Calculations on B4Li3N5 (Cm) with r2SCAN yield an average volume per atom of 8.9 Å³ per atom. With r2SCAN, we obtain for NaMnCl3 (Pnma) an average volume per atom of 21.7 Å³ per atom. As measured, NaMnCl3 (R-3) has a volume of 23.36 Å³/atom (diffraction).